Calculated properties

CdMg₅Se₆ (P3m1) was studied in DFT-r2SCAN, where its cell volume per atom equals 26.6 Å³ per atom.

Within DFT-PBEsol, MnFeZrGe2 (I-4m2) (at 1.5 GPa) is found to have a cell volume per atom of 14.7 Å³ per atom.

Within DFT-r2SCAN, PdPtB (Cm) is found to have a cell volume per atom of 12.9 Å³ per atom.

PtGe₄S₃Te₂ (I4mm) was studied in SevenNet-0 (machine-learned potential), where its cell volume per atom equals 23.6 Å³ per atom.

Within SevenNet-l3i5 (machine-learned potential), RuAs₄ (C222₁) is found to have a cell volume per atom of 19.4 Å³ per atom.

GaSF (P3m1) was studied in vdW-DF2, where its cell volume per atom equals 21.0 Å³ per atom.

SbCl5 (P21/c) was studied in r²SCAN+D4, where its cell volume per atom equals 27.8 Å³ per atom. Experimentally, it has a volume of 27.27 Å³/atom (diffraction).

Within PET-MAD-S 1.6 (machine-learned potential), InGa₃Sb₂As₂ (P3m1) (under uniaxial strain of +1.2% in the [1-100] direction) is found to have a cell volume per atom of 27.4 Å³ per atom.

SnGeSe₂ (P-1) was studied in DFT-PBEsol, where its cell volume per atom equals 23.8 Å³ per atom.

Within DFT-PBEsol, Y₂ScGaO₆ (R-3) is found to have a cell volume per atom of 11.8 Å³ per atom.

Within DFT-HSE06, BSiPN₄ (R3) is found to have a cell volume per atom of 11.6 Å³ per atom.

ZnGaAlS₄ (I-4) was studied in DFT (LDA), where its cell volume per atom equals 19.7 Å³ per atom.

Within DFT-r2SCAN, Pb₄CdS₄Se (R3m) is found to have a cell volume per atom of 25.9 Å³ per atom.

CaMnCl₆ (R-3) was studied in TPSSh, where its cell volume per atom equals 24.9 Å³ per atom.

Within PET-OMat-S (machine-learned potential), La₆MoO₁₂ (R-3) is found to have a cell volume per atom of 16.2 Å³ per atom.

Pt₇Al (Fm-3m) (pressure: 2 GPa) was studied in DFT-HSE06, where its cell volume per atom equals 14.8 Å³ per atom.

Within CHGNet 0.3.0 (machine-learned potential), cubic Laves phase UIr₂ is found to have a cell volume per atom of 17.6 Å³ per atom. When UIr2 (Fd-3m) is measured, the volume is 17.64 Å³/atom (diffraction).

MnP-type NiSi (Pnma) was studied in DFT-r2SCAN, where its cell volume per atom equals 11.9 Å³ per atom. In the lab, it shows a volume of 12.09 Å³/atom (diffraction).

NpRh₂Ge₂ (I4/mmm) (+1.5% (110) biaxial strain) was studied in CHGNet 0.3.0 (machine-learned potential), where its cell volume per atom equals 18.2 Å³ per atom.

Hf₄BO₃ (Pm-3m) was studied in SevenNet-0 (machine-learned potential), where its cell volume per atom equals 12.6 Å³ per atom.

Pt5RuZn4 (P4/mmm) was studied in DFT-r2SCAN, where its cell volume per atom equals 14.5 Å³ per atom.

CuO (P4₂/mmc) was studied in r²SCAN-L, where its cell volume per atom equals 11.0 Å³ per atom. In the lab, CuO (C2/c) shows a volume of 9.85 Å³/atom (diffraction).

Within PET-OMAD-S+D3(BJ) (machine-learned potential), Bi2S2Se (R-3m) is found to have a cell volume per atom of 24.9 Å³ per atom.

BaCa₃O₄ (Cmmm) (pressure: 6 GPa) was studied in SevenNet-0 (machine-learned potential), where its cell volume per atom equals 15.2 Å³ per atom.

Ba₂Sr₂Zn (I4/mmm) (under uniaxial strain of +0.75% in the [100] direction) was studied in DFT-r2SCAN, where its cell volume per atom equals 48.9 Å³ per atom.

Cr₂Ir (Fd-3m) (+0.5% (001) biaxial strain) was studied in PET-OMAD-S (machine-learned potential), where its cell volume per atom equals 12.0 Å³ per atom.

CoPtAl₂ (P1) was studied in DFT-PBEsol, where its cell volume per atom equals 13.2 Å³ per atom.

Hf3Zr3S2Se10 (Cm) was studied in r²SCAN+D3(BJ), where its cell volume per atom equals 24.9 Å³ per atom.

Within DFT-r2SCAN, tetragonal LaVO₄ (I4₁/amd) (under uniaxial strain of +2% in the [100] direction) is found to have a cell volume per atom of 15.4 Å³ per atom. In experiments on unstrained LaVO4 (P21/c), the volume is 13.90 Å³/atom (293 K, diffraction).

MnRu2PtNi4 (P4/mmm) was studied in SevenNet-0 (machine-learned potential), where its cell volume per atom equals 12.3 Å³ per atom.

Ta₂MnS₂Se₄ (P3m1) (ISPIN = 1) was studied in rev-vdW-DF2, where its cell volume per atom equals 20.4 Å³ per atom.

Within DFT-PBEsol, Co₃Pd₅ (P4/mmm) (+3% (001) biaxial strain) is found to have a cell volume per atom of 13.4 Å³ per atom.